Calculated properties

At the LDA level, a neutral vacancy on the Zr sublattice (V_{Zr}) (site 2 of 2) in HfZr2TiSi8 [Cm] (simulation box of 36 atoms) shows a density of states within about 0.4 eV of the Fermi energy of 0.247 states/eV per atom.

At the HSE06 level, a neutral interstitial H atom (H_{i}) in HfZrTi2S8 [P3m1] (simulation box of 36 atoms) shows a theoretical largest Eg near the Fermi energy of 0.506 eV and a theoretical E_LUMO − E_HOMO of 0.000 eV.

According to HSE06@PBE, the (11-20) surface of MgZnTe2 [R3m] (4.4 Å film) has an electron affinity of 2.76 eV.

At the PET-MAD-S 1.6 (machine-learned potential) level, Lu2Sc2As3P [I4/mmm] shows a formation enthalpy of -1.67 eV atom⁻¹.

According to LDA, a freestanding sheet of Ga2SeS [P3m1] (3L) (remark: doubtful) has an ionization potential (IP) of 5.75 eV.

At the PBE level, Cd substituting for Ga (site 1 of 2) in defect chalcopyrite ZnGa2S4 [I-4] (1 in 10) shows a lattice constant a of 5.347 angstrom, a cell parameter along the c axis of 10.66 angstrom, an average distance from the dopant site to its 4 nearest neighbors of 2.522 angstrom and a lattice volume change on a per-atom basis of 0.425 %.

According to PBEsol, a (100) film of AlCu (about 9 Å thick) has a lattice constant a of 4.056 angstrom, a b-axis length of 6.833 angstrom, a mean nearest-neighbor separation of 2.452 angstrom and a thickness d from the bottommost to the topmost atom of 7.340 angstrom.

According to r²SCAN, a (11-20) slab of Ca2N (calcium subnitride) (around 9 angstroms thick, outermost calcium swapped out for barium) has a density of states within about 0.2 eV of the Fermi energy of 0.334 states/eV per atom.

According to SevenNet-0 (machine-learned potential), Ru (elemental ruthenium) [Fm-3m] has a V/N of 13.9 Å³ per atom. Experimentally, Ru (P63/mmc) has a volume of 13.57 Å³/atom (diffraction).

According to AM05, a (11-20) slab of wurtzite zinc telluride [P63mc] (12.8 Å thick) has a surface energy per unit area of 0.27 J/m^2. In experiments on ZnTe (F-43m), the surface energy is 0.56 J/m² ((110) face, fracture energy, fracture experiments).

At the PBE level, a (001) slab of rutile hafnium(IV) oxide (9.7 Å thick) shows an electron affinity of 2.11 eV. When HfO2 (phase not stated) is measured, the electron affinity is 2.5 eV.

At the PET-OMAD-S (machine-learned potential) level, NbMoAlC [P-6m2] shows a formation enthalpy of -0.40 eV atom⁻¹.

According to HSEsol, a neutral vacancy on the O sublattice (V_{O}) (next to 1 Sn and 1 Ti) in Ba2SnTiO6 [Amm2] (simulation box of 30 atoms) has a theoretical largest Eg near the Fermi energy of 2.138 eV and a theoretical E_LUMO − E_HOMO of 2.138 eV.

At the r²SCAN+D3(BJ) level, Al3P2As [Pmn21] (remark: doubtful: it includes the strain energy of another functional's geometry) shows a formation enthalpy of -0.68 eV atom⁻¹.

According to PBE, In incorporated on the Ca sublattice (In_{Ca}) in CaMnF4 [I4/mcm] (sublattice concentration 1/4) has a lattice constant a of 5.502 angstrom, a cell parameter along the c axis of 10.91 angstrom, an average distance from the dopant site to its 8 nearest neighbors of 2.459 angstrom and a lattice volume change on a per-atom basis of 2.512 %.

According to PET-OMat-S+D3(BJ) (machine-learned potential), Te incorporated on the Se sublattice (Te_{Se}) (site 1 of 3) in nevskite (bismuth monoselenide) (sublattice concentration 1/18) has a ΔE_sub of 0.29 eV.